First-principles data

HSE12s predicts that Pt$_2$Al$_3$ (#164) (+1% uniaxial strain parallel to [11$\bar{2}$0]) has an average DOS within approximately ±0.2 eV of the Fermi level of 0.154 states/eV per atom.
SevenNet-0 (machine-learned potential) predicts that half-Heusler TiNiSn has a bulk modulus K of 123 GPa. When TiNiSn (F-43m) is measured, the bulk modulus is 124.9 GPa.